Simulation summary

According to PET-OMat-S (machine-learned potential), trigonal ordered Zn0.625Hg0.375S [No. 156] (lattice parameters set to Cd5Hg3S8 values) has a lowest ω_opt(Γ) (< 0 if imaginary) of 20.10 1/cm.

At the PBEsol level, tetragonal LaRu2In2C [No. 123] shows a lowest ω_opt(Γ) (< 0 if imaginary) of 59.95 1/cm.

According to PET-OMat-S (machine-learned potential), MgScCu3Ag [R3m] has a bulk elastic modulus of 91 GPa.

According to r2SCAN, tetragonal AgIn5 [No. 123] has a ΔHf of 0.01 eV atom⁻¹.

At the B1WC level, BCT-ZnO shows a theoretical bandgap of 2.19 eV. Experiment gives ZnO (P63mc) a band gap of 3.37 eV (300 K).

According to r²SCAN+rVV10, Cr3Si-type Nb3Pt has a ΔHf of -0.43 eV atom⁻¹.

At the RPA@r²SCAN level, rhombohedral ordered Mg0.5Zn0.5O [No. 166] shows a ΔE relative to P-6m2 of -12.74 meV per atom.

According to PET-MAD-S 1.6 (machine-learned potential), tetragonal ordered Mg0.5Cd0.5SiP2 [No. 82] (+2.4% biaxial strain parallel to (001), zero out-of-plane strain) (remark: without LO-TO splitting) has a top zone-centre optical mode of 439 1/cm.

At the r2SCAN level, orthorhombic ordered Sc0.25Ga0.25Al0.5N [No. 65] (-0.75% axial strain in the [100] direction) shows a strain energy Es of 0.684 meV per atom and a uniaxial stress σ (positive in tension) of -3.135 GPa.

At the TASK level, tetragonal Tl2ZrBr5I [No. 107] (lattice parameters set to Cs2ZrBr5I values) shows a theoretical bandgap of 3.11 eV.

According to G0W0+BSE, Ruddlesden-Popper Ba2SnO4 [I4/mmm] (-1% uniaxial strain along [001]) has a refractive index at 589 nm including excitonic effects of 2.078.

According to r2SCAN, CdIn2S4 [I-42m] (+4.5% shear strain between [001] and [100]) has a lowest ω_opt(Γ) (< 0 if imaginary) of 67.25 1/cm, a mean clamped-ion dielectric constant of 5.425 and a long-wavelength refractive index n∞ averaged over polarisation directions of 2.329. Experimentally, unstrained CdIn2S4 (Fd-3m) has a refractive index of 2.55. Experimentally, unstrained CdIn2S4 (Fd-3m) has an electronic permittivity of 6.5.

According to PET-OMat-S (machine-learned potential), Nb2Cr3Mo [R-3m] (+1% biaxial strain in the (0001) plane) has a V/N of 15.0 A^3/atom.

At the HSE06 level, orthorhombic Hf3MoN4 [No. 25] shows a theoretical bandgap of 0.00 eV.

At the LDA level, Mo2RuNi [Cmmm] shows a V/N of 13.4 A^3/atom.

At the r2SCAN level, cubic MnAl [No. 221] (ε_biax = +1% in the (111) plane) shows a net magnetic moment μ of 1.67 μB per atom.